Calculated properties

When intermetallic Au2In [P63/mmc, No. 194] is calculated with DFT (LDA), the electronic DOS in a window of about ±0.2 eV centered on the Fermi energy is 0.304 states/eV per atom. We ran DFT (r2SCAN) on a sheet of TiSe2 (on the lattice of TaSe2) and found that its electronic DOS in a window of about ±0.2 eV centered on the Fermi energy is 0.210 states/eV per atom. When the lanthanum scandium aluminum oxide La2ScAlO6 [Fm-3m, No. 225] is calculated with DFT-PBEsol (remark: doubtful), the orientationally averaged effective hole mass (harmonic average) is 0.989 m0. When Zn2PCl [P3m1, No. 156] is calculated with PBE+D3(BJ), the V/N is 22 Å³/atom. When IrPd2Au3 [C2/m] (-1.6% biaxial strain in the (100) plane) is calculated with DFT-PBEsol, the V/N is 16 Å³/atom. When CuGaAsCl [I212121, No. 24] (-2.4% biaxial strain in (100), no Poisson relaxation) is calculated with PET-OMat-S (machine-learned potential), the strain-induced change in total energy is 7.334 meV/atom and the average in-plane stress (tensile positive) is -2.268 GPa. When KGeAsCl2 [P-6m2, No. 187] (under 4.5 GPa) is calculated with DFT-PBE, the relative volume variation is -12.55 %. When MoSSe [P3m1] is calculated with r²SCAN+rVV10, the computed min. direct gap is 1.283 eV. When Ge2Bi2Te5 [Cm, No. 8] (+1% (010) biaxial strain) is calculated with DFT-PBE, the strain-induced change in total energy is 0.879 meV/atom and the average in-plane stress (tensile positive) is 0.497 GPa. We ran PBE+U on K8VO6 [Cmc21] and found that its a-axis lattice constant is 12.27 Å, its b lattice parameter is 7.119 Å and its unit-cell parameter c is 14.74 Å. When the strontium calcium tantalum oxide SrCaTa2O6 [Imm2, No. 44] (-3.6% (001) biaxial strain) is calculated with DFT-PBEsol, the electronic DOS in a window of about ±0.2 eV centered on the Fermi energy is 0.280 states/eV per atom, the strain-induced change in total energy is 30.09 meV/atom and the average in-plane stress (tensile positive) is -10.90 GPa. As measured, unstrained SiC (15R, R3m) has a static permittivity of 9.7 (in the basal plane). When 15R-SiC (-1% (0001) biaxial strain) is calculated with DFT-PBEsol, the ε(0) is 11. When Ba3Sn2RuO9 [P-3m1] is calculated with DFT (r2SCAN), the maximum spin magnetic moment on a single atom is 1.444 Bohr magnetons. When the indium aluminum antimonide InAl2Sb3 [P1, No. 1] (under uniaxial strain of +1.5% in the [001] direction) is calculated with DFT-PBE (remark: doubtful: it relaxed to a cell whose proportions differ from the given one's by over 8%), the electron band mass is 0.04 m0. Measurements on In0.5Ga0.5N (alloy, wurtzite, P63mc) find a band gap of 1.75 eV (film, 295 K, optical absorption). We ran r²SCAN0 on the indium gallium nitride InGaN2 [Cm, No. 8] and found that its computed min. direct gap is 2.483 eV. When the barium lanthanum niobium oxide Ba2LaNbO6 [P4/mmm, No. 123] is calculated with MACE-MPA-0 (machine-learned potential), the E_form is -2.9 eV per atom. When the tin molybdenum sulfide SnMoS4 [P-6m2, No. 187] (under 0.5 GPa) is calculated with r²SCAN+D3(BJ)-ATM, the computed bandgap energy is 0.2 eV. When the sodium bismuth titanium oxide NaBiTi2O6 [P4mm, No. 99] (under 4 GPa) is calculated with GLLB-SC, the orientationally averaged effective hole mass (harmonic average) is 0.583 m0. We ran PET-OMat-S (machine-learned potential) on the hafnium tantalum silicide HfTaSi2 [R-3m, No. 166] and found that its incompressibility is 143 GPa. When the yttrium gallium aluminum oxide Y2GaAlO6 [Cm, No. 8] is calculated with DFT-PBE (remark: doubtful), the orientationally averaged effective hole mass (harmonic average) is 1.942 m0. We ran LAK on Rb2Ge2Cl3I3 [Pmmm, No. 47] (remark: doubtful: the gap is so narrow that the bands may be inverted) and found that its electron band mass is 0.07 m0. When Mo4SSe3Te4 [P3m1, No. 156] (+1.6% (0001) biaxial strain) is calculated with PET-OMat-S+D3(BJ) (machine-learned potential), the strain-induced change in total energy is 6.306 meV/atom and the average in-plane stress (tensile positive) is 2.802 GPa. Experimentally, unstrained AlCu (C2/m) has a volume of 14.03 Å³/atom (diffraction). We ran vdW-DF-cx on intermetallic AlCu [P4/mmm, No. 123] (+0.75% (001) biaxial strain) and found that its V/N is 13 Å³/atom. We ran PET-OMat-S (machine-learned potential) on the indium gallium phosphide InGa5P6 [P3m1, No. 156] (+1.8% shear, axes [1-100] and [11-20]) and found that its strain-induced change in total energy is 0.922 meV/atom and its shear stress τ is 0.763 GPa. When the gallium aluminum nitride GaAl2N3 [P3m1, No. 156] (P3m1 chemical order, 17% hetero-pairs) is calculated with DFT (LDA) (remark: doubtful: it includes the strain energy of another functional's geometry), the energy relative to the P63mc ordering is -0.875 meV/atom. We ran PET-MAD-S 1.6 (machine-learned potential) on AgAlB4C4 [P2/m, No. 10] and found that its Hill-averaged shear modulus G_H is 76.45 GPa and its Young's modulus (Voigt–Reuss–Hill average) is 196.3 GPa. We ran DFT-PBEsol on Ga6P2AsSb3 [P3m1, No. 156] and found that its incompressibility is 62 GPa. Experimentally, Ag (Fm-3m) has a bulk modulus of 100 GPa (fcc). When Ag [Fm-3m, No. 225] is calculated with DFT-PBE, the incompressibility is 93 GPa. When the tungsten molybdenum oxide W2MoO9 [Cmmm, No. 65] (+1.2% (001) biaxial strain) is calculated with DFT-PBEsol, the a-axis lattice constant is 7.496 Å, the b lattice parameter is 12.95 Å, the unit-cell parameter c is 3.798 Å, the crystallographic density D_x is 5.474 g/cm^3, the nearest-neighbor distance averaged over all atoms is 1.909 Å and the minimum first-shell distance around Mo is 1.899 Å. We ran DFT-PBE on MoGeSi [I4mm, No. 107] and found that its V/N is 14 Å³/atom. When CuBiOTe [P4/nmm, No. 129] (+1% (001) biaxial strain) is calculated with DFT-PBE, the electronic DOS in a window of about ±0.2 eV centered on the Fermi energy is 0.093 states/eV per atom, the strain-induced change in total energy is 1.280 meV/atom and the average in-plane stress (tensile positive) is 1.121 GPa. We ran PBE0 on In4P3As [I-42m, No. 121] and found that its computed bandgap energy is 1.8 eV.